Simulation summary

Compound, Space group, Case, expt., Theory, Remark, Calculated band gap [eV]
CuAlSSe, Cc, -, -, B3PW91, -, 2.60
Al₂NP(112̄0) surface, R3̄m, 4.7 Å film, -, PBE+D3(BJ), -, 0.00
WC, P63/mmc, "(10-10) surface, 12.6 Å film", "bulk WC (P-6m2): band gap 0 eV (a metal, no gap)", PBE, -, 0.00
diamond cubic Si(001) surface, Fd3̄m, "9.6 Å film, hydrogen-capped", "bulk Si (crystalline, Fd-3m): band gap 1.1 eV", SCAN, -, 1.59
Bi₃SbSeTe₅(010) surface, Cm, 6.5 Å film, -, PBE+D3, doubtful: the cell's symmetry or starting geometry may have kept it from a lower structure, 0.89
InSb, -, "(110)-cut slab, about 9 Å thick, with As for the outermost Sb", -, HSE06@PBE, -, 0.95
MgGeN₂, R3̄m, -, "MgGeN2 (Pna21): band gap 4.28 eV (film, optical transmittance)", PBEsol, -, 2.38
wurtzite CdSe, P63mc, -, band gap 1.8 eV (0 K), HSE06@PBE, -, 1.45
YScAlN₃, P3m1, -, -, HSE06, -, 1.32
trigonal LiNbO₃(112̄0) surface, -, 10.3 Å film, "bulk LiNbO3 (R3c): optical gap 3.78 eV (single crystal, indirect, non-reduced crystal, optical absorption)", r2SCAN+rVV10, -, 3.61
cuprite Cu₂O(111) surface, -, 9.7 Å film, "bulk Cu2O (cubic, Pn-3m): band gap 2.17 eV (298 K)", PBEsol, -, 0.58
bcc Ta(110) surface, -, 9.3 Å film, "bulk Ta (Im-3m): band gap 0 eV (a metal, no gap)", MS2, -, 0.00